hybrid DFT (HSE06) predicts that the (112̄0) surface plane of ordered AlP₀.₇₅As₀.₂₅ in P3m1, no. 156 (3.9 Å thick film) has a calculated band-gap energy of 2.9 eV.

HSE12s gives the (001) surface plane of Mg₅Ga₂ in C2/c, no. 15 (11.3 Å thick film) a calculated band-gap energy of 0.0 eV.

HISS+SOC predicts that the (112̄0) surface plane of ScAgTe₂ in R3m, no. 160 (8.4 Å thick film) has a calculated band-gap energy of 2.1 eV.

M06-SX gives Mg₃SiS in Imma, no. 74 a calculated band-gap energy of 0.3 eV.

hybrid DFT (HSE06) predicts that the (010) surface plane of SrH₂PbO₂Br₂ in Cm, no. 8 (6.0 Å thick film) has a calculated band-gap energy of 4.3 eV.

DFT (PBEsol) gives TiAuAlGa in Pmmm a calculated band-gap energy of 0.0 eV.

HSE12s+SOC gives the (101̄0) surface plane of NbAuSe₂ in P6₃/mmc, no. 194 (8.9 Å thick film) a calculated band-gap energy of 0.0 eV.

GLLB-SC predicts that ZrSe2I2 in P-1 has a calculated band-gap energy of 2.0 eV.

HSE12s predicts that Ba₃Pd₂Ag₇ in R3̄m, no. 166 has a calculated band-gap energy of 0.0 eV.

hybrid DFT (HSE06) predicts that the (101) surface plane of ordered InAs₀.₅Sb₀.₅ in P4/nmm, no. 129 (8.5 Å thick film) has a calculated band-gap energy of 0.0 eV. When InAs0.5Sb0.5 (alloy, zinc blende, F-43m) is measured, the band gap is 0.11 eV (film, 5 K, magneto-infrared transmission).

HSE03+SOC predicts that the (112̄0) surface plane of WMo₂CrN₄ in P6̄m2, no. 187 (5.6 Å thick film) has a calculated band-gap energy of 0.0 eV.

HSE03 gives the (100) surface of WRuNi2 in I-4m2 (7.4 Å film) a calculated band-gap energy of 0.0 eV.

hybrid DFT (HSE06) gives the (010) surface plane of Ta₃Mo in P2₁/m, no. 11 (9.2 Å thick film) a calculated band-gap energy of 0.0 eV.

hybrid DFT (HSE06) gives Hg3ZnTe4 in I-42m a calculated band-gap energy of 0.4 eV.

BEEF-vdW predicts that Nb₃VMo₂Al₂ in C2, no. 5 has a calculated band-gap energy of 0.0 eV.

hybrid DFT (HSE06) predicts that Ta4Ru2NiPdSn4 in I-4 has a calculated band-gap energy of 0.9 eV.

r2SCAN+D3(BJ)-ATM predicts that Cu₂SnSSe₂ in Cmc2₁, no. 36 has a calculated band-gap energy of 0.0 eV.

MS0 predicts that Ca3Ag2 in P4/mbm has a calculated band-gap energy of 0.0 eV.

EV93 predicts that the (112̄0) surface plane of Pb₂CdSTe₂ in P3̄m1, no. 164 (8.7 Å thick film) has a calculated band-gap energy of 1.2 eV.

SOGGA predicts that the (101̄0) surface plane of MgPdGa in P6̄2m, no. 189 (8.5 Å thick film) has a calculated band-gap energy of 0.0 eV.

HSE12 predicts that the (001) surface of SrCuInSe3 in P21/m (17.0 Å film) has a calculated band-gap energy of 1.4 eV.

HISS+SOC gives ordered CdS₀.₇₅Te₀.₂₅ in R3m, no. 160 a calculated band-gap energy of 0.7 eV.

SOGGA gives the (101) surface plane of Sc₄HfNi₅ in P4/mmm, no. 123 (9.2 Å thick film) a calculated band-gap energy of 0.0 eV.

hybrid DFT (HSE06) gives a (110) film of PdNi₄ (t_film ≈ 9 Å, surface ∥ parent {100}_cubic, outermost Pd → Pt) a calculated band-gap energy of 0.0 eV.

GW (G₀W₀@PBE) predicts that the (010) surface of YInSe3 in P21/m (8.3 Å film) has a calculated band-gap energy of 3.3 eV.

DFT (LDA) predicts that the (010) surface plane of orthorhombic KCNS (13.1 Å thick film) has a calculated band-gap energy of 4.0 eV.

BEEF-vdW gives MoN in Cmcm, no. 63 a calculated band-gap energy of 0.0 eV. In experiments on MoN (hexagonal, ordered, P63mc), the band gap is 0 eV (a metal, no gap).

hybrid DFT (HSE06) predicts that BaSr₂V₃O₉ in P3̄m1, no. 164 has a calculated band-gap energy of 0.0 eV.

DFT (PBEsol) gives Fe2P2O7 in C2/m a calculated band-gap energy of 0.3 eV.

hybrid DFT (HSE06) predicts that MnPt₂Se₆ in C2/m, no. 12 has a calculated band-gap energy of 0.0 eV.

evGW0@r2SCAN predicts that In₃Ga₃P₄Sb₂ in Cm, no. 8 has a calculated band-gap energy of 0.9 eV.

r2SCAN+rVV10 predicts that a sheet of Th₂S₂SeH₂ in R3̄m, no. 166 (1-layer-thick film) has a calculated band-gap energy of 3.1 eV.